Compound & Symmetry & Case & Method & Calculated lowest direct band-gap energy E_dir [eV] & expt. \\
\hline
Zr₂As₂S & P3̄m1 & - & DFT-r2SCAN & 1.082 & - \\
LaCuSe₂ & R3̄m & - & DFT-PBEsol & 2.187 & - \\
wurtzite ZnS & - & -3% biaxial strain in the (11-20) plane & DFT (LDA) & 2.141 & unstrained ZnS (2H, P63mc): band gap = 3.91 eV (2 K, gap at Gamma) \\
beta-cristobalite SiO₂ & I4̄2d & +1% uniaxial strain along [001] & PBE0@PBE & 8.372 & unstrained SiO2 (P42/mnm): optical gap = 8.75 eV (single crystal, 290 K, optical absorption threshold) \\